First-principles data

compound & space group & case & theory & remark & result & experiment \\
\hline
SbVC2 & - & two-dimensional (2D) nanosheet & DFT (r2SCAN) & doubtful & electron affinity χ 5.39 eV & - \\
Zr3HfCN3 & No. 38 & - & DFT (PBEsol) & - & ΔH_f -1.75 eV per atom & - \\
ordered WSe0.5Te1.5 & - & two-dimensional (2D) nanosheet & HSE06@PBE & doubtful & electron affinity χ 3.42 eV & - \\
cubic perovskite CdCsCl3 & - & - & optB88-vdW & - & volume 29.7 Å³/atom & volume = 28.12 Å³/atom (diffraction) \\
TaSTe & No. 216 & - & DFT (PBE) & - & ΔH_f -0.65 eV per atom & - \\
Hg2SSe & R-3m & - & DFT-LDA & without LO-TO splitting & ω_max(Γ) 199 cm-1 & - \\
NbTaS5 & No. 31 & - & RPBE & doubtful: it includes the strain energy of another functional's geometry & ΔH_f -0.72 eV per atom & - \\
Sb2OTe2 & No. 129 & - & PBE+D3(BJ) & - & density 6.650 g/cm3; average nearest-neighbor distance ⟨d_NN⟩ 2.647 angstrom; lattice parameter a 4.112 angstrom; lattice parameter c 15.20 angstrom; first-shell ⟨d⟩ at the Te site 2.932 angstrom & - \\
ZrCaO3 & No. 62 & - & HSEsol & - & theoretical band gap 3.79 eV & - \\
MoWTa2Se8 & No. 25 & +1.2% isotropic strain within the (010) plane & PBE+D3(BJ) & - & volume 20.9 Å³/atom & - \\
InYF6 & No. 123 & +0.75% isotropic strain within the (110) plane & DFT (PBEsol) & - & E_strain 0.842 meV per atom; mean in-plane stress (negative in compression) 0.949 GPa & - \\
ordered W0.5Mo0.5N & No. 12 & - & PET-MAD-S 1.6 (machine-learned potential) & - & ΔH_f -0.41 eV per atom & - \\
Rb4Si2GeCS2 & No. 8 & under uniaxial strain of +1.6% in the [100] direction & GLLB-SC & doubtful & harmonic average of the effective mass of holes over crystal directions 2.084 mₑ & - \\
Lu2InGaSe6 & P-6m2 & at 6 GPa & HSE03 & doubtful: the step to a band edge, which was taken from another method's bands, may not hold here & theoretical band gap 0.00 eV & - \\
WS3 & No. 130 & - & DFT (PBEsol) & - & volume 24.0 Å³/atom & - \\
In3O4 & No. 227 & - & DFT (r2SCAN) & - & ΔH_f -1.65 eV per atom & - \\